DFT results

Calculations on Tl2MnSiSe4 (I-42m) with GGA-PBEsol (remark: not the ground state) yield a largest on-site spin moment of 4.231 μ_B.
With PBEsol+U, we obtain for a neutral zinc self-interstitial (Zn(i)) in zinc metavanadate (ZnV2O6) (Amm2) (supercell size: 36 atoms) a largest on-site spin moment of 1.023 μ_B.
Calculations on V2MnBr6 (C2/m) with rVV10 (remark: not the ground state) yield a largest on-site spin moment of 4.536 μ_B.
With LDA, we obtain for a neutral nitrogen interstitial defect (N(i)) in Sr3Cr2O8 (R-3m) (supercell size: 26 atoms) (remark: doubtful: differences from other cells or methods may come from unequal k-meshes, smearings or other settings) a largest on-site spin moment of 0.000 μ_B.
Calculations on FeRh2Se4 (P-1) with r²SCAN yield a largest on-site spin moment of 3.297 μ_B.
Calculations on the (110) surface of CoNi5 (P4/mmm) (5.2 Å film) with GGA-PBEsol yield a largest on-site spin moment of 1.951 μ_B.
With HSE, we obtain for a neutral Cr vacancy (site 2 of 2) in Cr2NbMoN4 (P3m1) (32-atom cell) (remark: doubtful) a largest on-site spin moment of 2.786 μ_B.
With r2SCAN+rVV10, we obtain for a neutral chlorine self-interstitial (Cl(i)) in K2NaMnCl6 (I4/m) (supercell size: 30 atoms) a largest on-site spin moment of 3.734 μ_B.
With EV93, we obtain for a sheet of vanadium(IV) selenide (VSe2) a largest on-site spin moment of 1.007 μ_B.
When Ba2YOsO6 (Fm-3m) is measured, the ordered moment is 1.65 μB (cubic ordered double perovskite, for Os, 3.5 K, magnetic neutron powder diffraction). Calculations on Ba2YOsO6 (Fm-3m) with mBEEF (remark: not the ground state; doubtful: differences from other cells or methods may come from unequal k-meshes, smearings or other settings) yield a largest on-site spin moment of 2.089 μ_B.
Calculations on a neutral hydrogen vacancy (V(H)) in LiH2AsOF6 (Imma) (supercell size: 44 atoms) with AM05 (remark: doubtful: differences from other cells or methods may come from unequal k-meshes, smearings or other settings) yield a largest on-site spin moment of 0.891 μ_B.
Calculations on a sheet of Co3NiO8 (R-3m) (1 layer) with HSE yield a largest on-site spin moment of 1.087 μ_B.
With GGA-PBEsol, we obtain for the (001) surface of PaCl4 (I41/amd) (13.1 Å film) a largest on-site spin moment of 0.975 μ_B.
With LDA, we obtain for the (11-20) RbCoBiCl6 surface (P312) (6.7-Å-thick slab) a largest on-site spin moment of 2.393 μ_B.
Calculations on Cs3IrO4 (I4/mmm) with GGA-PBEsol yield a largest on-site spin moment of 0.745 μ_B.
Calculations on NiV2F12 (P-1) with r2SCAN+rVV10 yield a largest on-site spin moment of 1.754 μ_B.
Experimentally, FeSO4 (orthorhombic, Cmcm) has an ordered moment of 4.1 μB (for Fe, 4.2 K). Calculations on iron(II) sulphate (FeSO4) (Pnma) with GGA-PBEsol yield a largest on-site spin moment of 3.428 μ_B.
Calculations on a sheet of copper metagermanate (CuGeO3) with r2SCAN+rVV10 yield a largest on-site spin moment of 0.690 μ_B.
Calculations on a sheet of Ca2MnBr6 with HLE17 yield a largest on-site spin moment of 4.613 μ_B.
Calculations on a neutral boron-on-sulfur antisite defect (B(S)) (site 2 of 4) in CaB2S4 (Cc) (supercell size: 42 atoms) with r²SCAN (remark: doubtful: the result may have an error that comes from the set-up or the analysis) yield a largest on-site spin moment of 0.233 μ_B.
Calculations on the (001) TlFeBr3 surface (Pnma) (22.6-Å-thick slab) with optPBE-vdW yield a largest on-site spin moment of 3.449 μ_B.
Experimentally, Bi2Fe4O9 (Pbam) has an ordered moment of 3.73 μB (single crystal, for Fe, 15 K, single-crystal neutron diffraction). With PBEsol+U, we obtain for mullite-type Bi2Fe4O9 (remark: not the ground state) a largest on-site spin moment of 4.234 μ_B.
With GGA-PBEsol, we obtain for the (001) surface of Ti6MoCo5 (Immm) (6.3 Å film) a largest on-site spin moment of 0.000 μ_B.
Calculations on the (11-20) TlNiGaF6 surface (P312) (10.4-Å-thick slab) with r2SCAN+rVV10 yield a largest on-site spin moment of 1.760 μ_B.
Calculations on the (11-20) surface of RbCrSe2 (R-3m) (3.8 Å film) with r²SCAN yield a largest on-site spin moment of 3.101 μ_B.
With r²SCAN, we obtain for the (100) LaVNiP2 surface (I-4m2) (3.8-Å-thick slab) a largest on-site spin moment of 1.921 μ_B.
Calculations on the (11-20) surface of KCrSeTe (R3m) (5.9 Å film) with r²SCAN yield a largest on-site spin moment of 3.370 μ_B.
With r²SCAN, we obtain for an arsenic dopant on a selenium site (As(Se)) in Sb2SeTe2 (Pnma) (sublattice concentration 1/8) a largest on-site spin moment of 0.451 μ_B.
Calculations on NdO2 (C2/m) with r²SCAN yield a largest on-site spin moment of 2.899 μ_B.
With HSE, we obtain for a (001) film of Ni2PtF8 (~8 Å thick, indexed on the ordered crystal's axes, outermost F replaced by H) a largest on-site spin moment of 1.805 μ_B.
With r²SCAN, we obtain for CaRuO4 (I41/amd) a largest on-site spin moment of 0.891 μ_B.
Calculations on a germanium dopant on a bismuth site (Ge(Bi)) in MnBi2S4 (I41/amd) (sublattice concentration 1/8) with DD-r2SCANH (remark: doubtful) yield a largest on-site spin moment of 4.296 μ_B.